Simulation summary

DFT (r2SCAN) gives Ca2Nb2O7 (space group Fd-3m) a heat of formation of -3.16 eV atom⁻¹. Experimentally, Ca2Nb2O7 (P21) has a formation enthalpy of -3346 kJ/mol, or -3.153 eV/atom (298.15 K).